DFT results

GaAs | DFT (PBE) | density 5.051 g/cm³ | mean distance to the nearest neighbour 2.490 Å | lattice constant a 5.751 Å | mean distance from the As site to its 4 nearest neighbours 2.490 Å [experimental value: density = 5307 kg/m³ (cubic, single crystal), a = 5.653 Å (cubic zinc blende, XRD peak at bulk reference position)]
Ga2TeSe (space group R3m) | PBE+D3(BJ) (remark: doubtful) | density 5.316 g/cm³
trigonal Zr$_{2}$GeO$_{6}$ (space group P-3m1, No. 164) | r2SCAN meta-GGA | density 6.256 g/cm³ | mean distance to the nearest neighbour 2.083 Å | lattice constant a 3.560 Å | lattice constant c 8.490 Å | mean distance from the Ge site to its 8 nearest neighbours 2.088 Å
rhombohedral ordered HgS$_{0.5}$Te$_{0.5}$ (space group R3m, No. 160) | DFT (PBEsol) | density 7.776 g/cm³ | mean distance to the nearest neighbour 2.615 Å | lattice constant a 4.384 Å | lattice constant c 21.59 Å | mean distance from the Hg site to its 4 nearest neighbours 2.695 Å
cubic GeAl$_{2}$O$_{4}$ (space group Fd-3m, No. 227) | DFT (PBEsol) | density 4.242 g/cm³ | mean distance to the nearest neighbour 1.974 Å | lattice constant a 8.420 Å | mean distance from the Ge site to its 4 nearest neighbours 2.115 Å
rhombohedral BiFeO$_{3}$ (space group R3c, No. 161) | DFT (PBEsol) (remark: not the ground state; doubtful) | density 9.087 g/cm³ | mean distance to the nearest neighbour 2.025 Å | lattice constant a 5.449 Å | lattice constant c 13.34 Å | mean distance from the Fe site to its 6 nearest neighbours 1.958 Å [experimental value: density = 8.31 g/cm³ (polycrystal, pycnometer), a = 5.58, c = 13.9 Å (rhombohedrally distorted perovskite R3c)]
fcc Ti | DFT (PBEsol) | density 4.762 g/cm³ | mean distance to the nearest neighbour 2.869 Å | lattice constant a 4.057 Å | shortest distance from Ti to another atom 2.869 Å [experimental value: Ti (fcc, Fm-3m): a = 4.116 Å (film, nanostructure, nanocrystalline, ECR plasma sputtered on NaCl, X-ray and electron diffraction); Ti (hexagonal, P63/mmc): density = 4.54 g/cm³]
tetragonal NaSrGa$_{6}$ (space group P4/mmm, No. 123) | DFT (PBE) | density 5.093 g/cm³ | mean distance to the nearest neighbour 3.048 Å | lattice constant a 4.448 Å | lattice constant c 8.718 Å | mean distance from the Sr site to its 12 nearest neighbours 3.191 Å
orthorhombic Mg$_{2}$Cu$_{3}$O$_{5}$ (space group Imm2, No. 44) | r2SCAN meta-GGA | density 4.636 g/cm³ | mean distance to the nearest neighbour 1.934 Å | lattice constant a 3.209 Å | lattice constant b 15.78 Å | lattice constant c 4.516 Å | mean distance from the Cu site to its 4 nearest neighbours 1.947 Å
cubic AgCuAl$_{2}$ (space group Fm-3m, No. 225) | DFT (PBE) | density 6.143 g/cm³ | mean distance to the nearest neighbour 2.705 Å | lattice constant a 6.246 Å | mean distance from the Ag site to its 8 nearest neighbours 2.705 Å
trigonal ordered GaP$_{0.25}$As$_{0.75}$ (space group P3m1, No. 156) | DFT (PBE) | density 4.829 g/cm³ | mean distance to the nearest neighbour 2.447 Å | lattice constant a 4.010 Å | lattice constant c 13.20 Å | mean distance from the Ga site to its 4 nearest neighbours 2.462 Å
Ba3SrTi2O8 (space group Amm2) | r2SCAN meta-GGA | density 5.747 g/cm³ | mean distance to the nearest neighbour 2.181 Å | lattice constant a 5.631 Å | lattice constant b 5.631 Å | lattice constant c 13.18 Å | mean distance from the Ti site to its 6 nearest neighbours 1.988 Å